First-principles data

At the DFT-PBEsol level, Hf2GeSiO8 (space group C2/m) (remark: doubtful: it includes the strain energy of another functional's geometry) shows an E_form of -2.82 eV per atom.

According to HSE06@PBE, SrAl2ZrO6 (space group No. 155) has a calculated minimum direct energy gap of 5.527 eV.

According to PBE+D3(BJ), ReMoS2Te2 (space group No. 156) has a D_calc of 8.192 g/cc, an average distance from each atom to its closest neighbor of 2.506 Å, an a-axis lattice constant of 3.283 Å, a cell length c of 13.06 Å and an average Re-site bond length (3 nearest neighbors) of 2.368 Å.

At the rev-vdW-DF2 level, CoBr2 (space group No. 164) (ferromagnetic (10-10) planes stacked antiferromagnetically) shows a D_calc of 5.190 g/cc and an average distance from each atom to its closest neighbor of 2.542 Å. Experiment gives CoBr2 (P-3m1) a density of 4.9 g/cm³.

At the DFT-PBE level, Ni2Si (space group No. 225) shows a D_calc of 6.417 g/cc, an average distance from each atom to its closest neighbor of 2.304 Å and an average Ni-site bond length (10 nearest neighbors) of 2.517 Å. When Ni2Si (Pnma) is measured, the density is 7.21 g/cm³ (290 K).

According to DFT-PBEsol, NaTi2CAs (space group No. 99) (remark: doubtful) has an electronic density of states near the Fermi level (within about 0.2 eV) of 0.441 states/eV per atom.

At the PBE+D3 level, Cd5Zn3S7Se (space group No. 160) shows a volume of 23.6 Å3/atom.

At the PET-OMat-S (machine-learned potential) level, V2CrTa3C6 (space group No. 12) (biaxially strained by +1.6% in the (100) plane) shows an E_strain of 8.427 meV atom⁻¹ and an average in-plane normal stress (+ tensile, − compressive) of 8.109 GPa.

According to HSE06@PBE, monoclinic AlGaO3 (space group No. 12) has a calculated electronic band gap of 5.17 eV. Experiment gives AlGaO3 (alloy, R-3c) a band gap of 6.45 eV (film, XPS energy-loss onset).

At the RPBE level, CdHgSSe (space group Pmm2) (+3.6% biaxial strain in the (001) plane) shows a volume of 30.1 Å3/atom.

At the MACE-MPA-0 (machine-learned potential) level, GeTiO4 (space group No. 150) shows an E_form of -2.47 eV per atom.

At the DFT (LDA) level, YGaAlN3 (space group No. 156) shows a hole eff. mass (directional harmonic avg.) of 1.032 m0.

At the WC level, a sheet of VSnSe4 (-1% uniaxial strain in its plane, at right angles to a shortest lattice vector) (remark: doubtful) shows a net magnetic moment μ of 0.13 μB per atom.

According to DFT-PBE, CuFe7C2 (space group No. 123) (-1.5% (001) biaxial strain, out-of-plane dimension fixed) has a net magnetic moment μ of 1.30 μB per atom.

According to SevenNet-0 (machine-learned potential), InAlSb2 (space group No. 156) (+2.4% (0001) biaxial strain, out-of-plane dimension fixed) has a lowest zone-centre optic mode frequency (negative when imaginary) of 46.41 cm⁻¹.

At the SCAN level, Ru5Pt3 (space group No. 187) (+2.4% (0001) biaxial strain, out-of-plane dimension fixed) shows an electronic density of states near the Fermi level (within about 0.2 eV) of 1.133 states/eV per atom.